Calculated properties

LDA (VWN) predicts that EuCo2Si2 [I4/mmm] (remark: doubtful) has a DOS near E_F (about ±0.2 eV) of 0.920 states/eV per atom and a spin polarisation of the electronic states near the Fermi level of 43.63 %.
GGA-PBE gives PbSc₂NbO₆ [R32] an E_f of -2.49 eV per atom.
PW91 gives Ba₂LaRuO₆ [R3̄] (remark: not the ground state) a net spin moment of 0.30 Bohr magnetons per atom.
GGA-PBE gives gahnite (zinc aluminate) (-2.4% biaxial strain parallel to (001), zero out-of-plane strain) a computed energy gap of 4.19 eV.
MACE-MPA-0 (machine-learned potential) predicts that KScTi₂O₆ [Amm2] has an E_f of -3.03 eV per atom.
SevenNet-l3i5 (machine-learned potential) predicts that sodium cuprate(III) [Cmcm] has an E_f of -1.00 eV per atom.
GGA-PBE gives MnFeNi₆ [P4/mmm] (+1.6% strain along the [001] axis, no transverse cell relaxation) a net spin moment of 1.26 Bohr magnetons per atom.
GGA-PBEsol gives Ga₂AlAs₃ [P3m1] (remark: without LO-TO splitting) an ω_max(Γ) of 363 cm-1.
SevenNet-l3i5 (machine-learned potential) predicts that Ni₂GaBi [Pmn2₁] (uniaxially strained by -0.75% along [001]) has an E_strained − E_unstrained of 0.174 meV atom⁻¹ and a tension-positive uniaxial stress of -0.469 GPa.
r²SCAN+D4 predicts that 6H-carborundum (biaxially strained by -1.2% in the (112̄0) plane) has an electron band mass of 0.44 m_0. In experiments on unstrained SiC (6H, P63mc), the electron mass is 0.61 m_e.
HSE predicts that In₂AlSb₂As [Imm2] has a computed E_g^dir of 0.728 eV.
rev-vdW-DF2 predicts that 2H-tungsten(IV) selenide [P6₃/mmc] has an elastic modulus C33 of 50.02 GPa, an elastic modulus C44 of 17.18 GPa and a Hill-averaged Poisson ratio of 0.201. In the lab, WSe2 (2H, P63/mmc) shows a C33 of 52.1 GPa (few layers, 300 K, Raman spectroscopy with linear chain analysis) and a C44 of 18.6 GPa (few layers, 300 K, Raman spectroscopy with linear chain analysis).